Simulation summary

With HSE06, we obtain for La2GeTe in R-3m a calculated bandgap energy of 0.00 eV.
Calculations on orthorhombic GdPt2Be in Pnma with r2SCAN yield a calculated bandgap energy of 0.00 eV.
With PBE, we obtain for rhombohedral Ti2TaB6 in R-3m a calculated bandgap energy of 0.00 eV.
Calculations on tetragonal Li5GaSe4 in I-42m with HSE06 yield a calculated bandgap energy of 3.11 eV. In experiments on Li5GaSe4 (monoclinic Li5GaS4-type, P21/m), the band gap is 3.2 eV (powder, diffuse reflectance spectroscopy).
With r2SCANh, we obtain for orthorhombic Pb2Te2O7 in Ima2 a calculated bandgap energy of 2.43 eV.
Calculations on orthorhombic Rb2CaFeF6 in Immm with r2SCAN+U yield a calculated bandgap energy of 3.32 eV.
Calculations on trigonal LiCuGe3Te4 in P3m1 with r2SCAN+D4 yield a calculated bandgap energy of 0.58 eV.
Calculations on BaLuF5 in C2/c with HSE06 yield a calculated bandgap energy of 8.24 eV.
Calculations on cubic K2B12H12 in Fm-3 with GW (G0W0@r2SCAN) yield a calculated bandgap energy of 8.23 eV.
With r2SCAN+rVV10, we obtain for rhombohedral LuAuTe2 in R-3m a calculated bandgap energy of 0.00 eV.
Calculations on cubic TaCo2Be in Fm-3m with r2SCAN yield a calculated bandgap energy of 0.00 eV.
Calculations on SrZnOS in P63mc with HSE06 yield a calculated bandgap energy of 3.82 eV.
With HSE06, we obtain for trigonal Hf2N2Te in P-3m1 a calculated bandgap energy of 0.00 eV.
With r2SCAN, we obtain for hexagonal YNi2Al3 in P6/mmm a calculated bandgap energy of 0.00 eV.
Calculations on ilmenite-type ZnTiO3 in R-3 with DD-r2SCANH with spin-orbit coupling yield a calculated bandgap energy of 5.24 eV. In the lab, ZnTiO3 (R-3) shows a band gap of 3.1 eV.
With r2SCAN, we obtain for tetragonal NaRhF6 in I-4m2 a calculated bandgap energy of 0.49 eV.
With HSE06, we obtain for cubic RbTaCl6 in Fm-3m a calculated bandgap energy of 4.19 eV.
Calculations on Pd2AuAl in P4/mmm with r2SCAN yield a calculated bandgap energy of 0.00 eV.
With HSE06, we obtain for tetragonal Lu2MoO6 in I-42m a calculated bandgap energy of 4.87 eV.
Calculations on BaLaCuTe3 in Cmcm with HSE06 yield a calculated bandgap energy of 1.36 eV.
With HSE06, we obtain for KTlPb2S3 in C2/m a calculated bandgap energy of 1.51 eV.
With r2SCAN, we obtain for tetragonal Si3O4F4 in I-42d a calculated bandgap energy of 6.92 eV.
With r2SCAN+rVV10, we obtain for monoclinic BiIr2SbS2 in P2_1 a calculated bandgap energy of 0.92 eV.
Calculations on monoclinic CaMg(AsO4)F in C2/c with HSE06 yield a calculated bandgap energy of 6.32 eV.